First-principles data

zinc-blende GaP (space group F-43m), -1.6% biaxial strain in the (001) plane / PBEsol / mean electron mass: 0.30 electron masses [experiment: unstrained GaP (F-43m): electron mass = 0.34 m_e (minimum on [100] axis, liquid-helium temperature)]
tetragonal InAl2N3 (space group I-4m2) / optB88-vdW / mean electron mass: 0.21 electron masses
antifluorite dilithium selenide (space group Fm-3m), at p = 2 GPa / r²SCAN+SOC / mean electron mass: 0.36 electron masses
InBPSb (space group R3m), +3% biaxial strain in the (0001) plane, other dimensions held / vdW-DF-C09 (remark: doubtful) / mean electron mass: 0.09 electron masses
tetragonal InAlP2 (space group P-4m2) / LDA / mean electron mass: 0.31 electron masses
zinc telluride, +2% [111] uniaxial strain / GLLB-SC / mean electron mass: 0.10 electron masses [experiment: unstrained ZnTe (F-43m): electron mass = 0.13 m_e]
zinc-blende CdS (space group F-43m), +2.4% biaxial strain in the (001) plane, other dimensions held / PBEsol+D3 / mean electron mass: 0.12 electron masses [experiment: unstrained CdS (hexagonal, P63mc): electron mass = 0.21 m_e]
BeZnS2 (space group P3m1), -2% uniaxial strain along [0001] / rSCAN / mean electron mass: 0.47 electron masses